First-principles data

- F5 K1 Zr1 [Immm], -1% biaxial strain in the (001) plane: r²SCAN (remark: without LO-TO splitting) top zone-centre optical mode 599 cm-1
- O1 Sc1 Ti1 [P4/nmm]: GGA-PBEsol volume per atom 13.0 Å^3/atom
- Se3 Sn4 Te1 [R-3m]: optB88-vdW frequency of the lowest Γ-point optical mode (negative values denote imaginary frequencies) -53.50 cm-1
- Ag1 Se2 Y1 [P-42<sub>1</sub>m]: WC directionally averaged hole effective mass (harmonic mean) 0.527 m_0
- SrH2Se2 [C2/m]: r2SCAN+D4 volume per atom 24.8 Å^3/atom
- Th2NSbO [P3m1]: DFT-LDA ΔE<sub>f</sub> -2.32 eV per atom
- Pt2 S2 Se1 Te1 Tl4 [Cm]: r²SCAN volume per atom 26.9 Å^3/atom
- cubic gallium mononitride: r²SCAN (remark: without LO-TO splitting) top zone-centre optical mode 551 cm-1; vs experimental value: highest zone-centre phonon = 552 cm⁻¹
- vacancy-ordered double perovskite cesium hexabromohafnate, started as I4/m: GGA-PBEsol (remark: without LO-TO splitting) top zone-centre optical mode 198 cm-1
- Ge3 S2 Se2 Sn3 Te2 [Cm]: r²SCAN directionally averaged hole effective mass (harmonic mean) 0.171 m_0, Hill-averaged shear modulus G<sub>H</sub> 18.09 GPa, Hill-averaged Young's modulus 45.29 GPa, highest zone-center phonon frequency of the computed cell 235.1 cm-1, ν (Hill average) 0.252, polycrystalline P-wave velocity 3.172 km s⁻¹
- Ga1 Pt5 [P-1]: r²SCAN volume per atom 15.1 Å^3/atom
- indium orthoarsenate (InAsO<sub>4</sub>) [I4<sub>1</sub>/amd]: GGA-PBEsol c<sub>13</sub> 115.6 GPa, c<sub>33</sub> 350.8 GPa, c<sub>44</sub> 60.20 GPa, ν (Hill average) 0.326, polycrystalline P-wave velocity 6.114 km s⁻¹, transverse elastic wave velocity in the polycrystal 3.109 km s⁻¹
- Hf4 Se3 Te1 [I4mm]: rev-vdW-DF2 density of states within about 0.4 eV of the Fermi energy 0.435 states/eV per atom
- Bi1 In2 S2 Sb1 [Cm]: r2SCAN+D3(BJ) highest zone-center phonon frequency of the computed cell 286.9 cm-1, mixing energy relative to InSbS and InBiS in the C2/m structure -0.280 meV/atom
- scandium orthoarsenate (ScAsO<sub>4</sub>) [Cmmm]: GGA-PBEsol (remark: doubtful) average ε<sub>∞</sub> 4.841, directionally averaged long-wavelength refractive index 2.200
- Al1 Co3 Ti2 [Cmmm]: r²SCAN volume per atom 12.7 Å^3/atom
- Al2 As2 In3 P3 [Imm2], -2% biaxial strain in the (001) plane: r²SCAN frequency of the lowest Γ-point optical mode (negative values denote imaginary frequencies) 46.81 cm-1
- Ag4 K1 Rb1 Te4 Tl2 [C2/m]: HSE theoretical energy gap 1.14 eV
- Fe2 Ir1 Ru1 Si4 Sr2 [C222]: PET-OMat-S (machine-learned potential) volume per atom 17.7 Å^3/atom
- Pb3 Se1 Sn1 Te3 [P4/mmm], +3% biaxial strain in the (001) plane, other dimensions held: GAM (remark: without LO-TO splitting) top zone-centre optical mode 106 cm-1
- InCu [P63/mmc], at 5 GPa: r²SCAN frequency of the lowest Γ-point optical mode (negative values denote imaginary frequencies) 113.7 cm-1
- NaBe4P3 [R-3m]: PET-OMat-S (machine-learned potential) frequency of the lowest Γ-point optical mode (negative values denote imaginary frequencies) 118.8 cm-1, direction-averaged lattice contribution to the thermal conductivity at 300 K 6.369 W/m·K, lattice thermal conductivity perpendicular to the c axis at 300 K 8.293 W/m·K, c-axis lattice thermal conductivity at 300 K 2.521 W/m·K, isotropic average of the lattice thermal conductivity tensor at 300 K in the absence of isotopic disorder 6.369 W/m·K
- Bi1 O2 Sb3 Se4 [Cm]: r2SCAN+D3(BJ)-ATM (remark: doubtful) average ε<sub>∞</sub> 14.31, directionally averaged long-wavelength refractive index 3.784
- LaAgBi2 [P4/nmm]: r²SCAN volume per atom 28.6 Å^3/atom
- NiTi [P21/m], -2% uniaxial strain along [100]: GGA-PBEsol distance from Ni to its farthest first-shell neighbor 2.827 angstrom, average strain perpendicular to the loading direction 0.662 %
- Pb1 Ta2 [I4/mmm]: r2SCAN+SOC density of states within about 0.2 eV of the Fermi energy 0.371 states/eV per atom, mean Fermi speed 4.827 10⁵ m/s
- Os1 Sn1 Zr1 [P-62m]: SevenNet-l3i5 (machine-learned potential) (remark: without LO-TO splitting) top zone-centre optical mode 248 cm-1
- Cu1 Hf1 Ru1 Si2 [I-4m2], +0.75% biaxial strain in the (001) plane: SCAN density of states within about 0.2 eV of the Fermi energy 0.619 states/eV per atom
- Al1 In1 N4 Sc2 [P3m1], at 4 GPa: r²SCAN (remark: doubtful: the cell's symmetry or starting geometry may have kept it from a lower structure) relative change in volume ΔV/V<sub>0</sub> -2.515 %
- Ag2In2Se3S [Pm]: r²SCAN ΔE<sub>f</sub> -0.48 eV per atom
- Ge5SSe2Te2 [R-3m]: GW (G0W0 from r2SCAN) (remark: doubtful) theoretical energy gap 0.17 eV
- AlB2-type ZrB2 [P6/mmm]: PET-OMAD-S (machine-learned potential) Hill-averaged shear modulus G<sub>H</sub> 201.2 GPa, Hill-averaged Young's modulus 463.1 GPa, c<sub>11</sub> 512.5 GPa, c<sub>12</sub> 48.83 GPa, c<sub>13</sub> 129.3 GPa, c<sub>33</sub> 356.6 GPa; vs experimental value: shear modulus = 221 GPa, Young's modulus = 525 GPa (298 K, polycrystal value derived from single-crystal data), C11 = 568 GPa (hexagonal), C12 = 56.9 GPa (single crystal, 300 K), C13 = 120.5 GPa (single crystal, 300 K), C33 = 436.1 GPa (single crystal, 300 K)